Computed values

As measured, GaFe3 (Fm-3m) has a = 5.812 Å. PBEsol gives D03 GaFe₃ a lattice parameter a of 5.668 Å, a density ρ of 8.656 g/cm^3 and a ⟨d_NN⟩ of 2.454 Å.